Simulation summary

Crystal; Space group; System; Functional; Remark; Magnetic moment [μB per atom]; measured
PtReTe4; P2/m; -; optB88-vdW; -; 0.12; -
manganese(II) telluride; P6_3/mmc; +0.75% shear strain between [0001] and [1-100]; PBEsol; -; 0.00; -
ScBi2FeO6; R3; -; PBE0; -; 0.50; -
HfNbTi2O8; Pmmm; -1% biaxial strain in the (100) plane; PBE; -; 0.03; -
Cr2VAs2I2; C2/m; -; PBEsol; -; 1.26; -
MnSbS3; R-3; -; vdW-DF-C09; -; 0.00; -
FeNi2TeO6; R3; +2% biaxial strain in the (0001) plane; r²SCAN; "not the ground state; doubtful"; 0.81; -
tetrataenite (NiFe); -; -; r²SCAN; -; 1.76; Fe0.5Ni0.5 (alloy, Fm-3m): saturation moment per atom 1.65 μB (magnetisation)
FeNiB2; I-4m2; +3.6% biaxial strain in the (100) plane; vdW-DF-C09; -; 0.30; -
cobalt; Im-3m; -; rev-vdW-DF2; -; 1.68; saturation moment per atom 1.41 μB (bcc)
MgHfFe2Pt2; Imm2; +2% biaxial strain in the (001) plane, other dimensions held; PBE; -; 0.84; -
MnPt3; P4/mmm; -; PBEsol; not the ground state; 0.00; MnPt3 (Cu3Au type, Pm-3m): saturation moment per atom 1.01 μB (0 K, ordered state)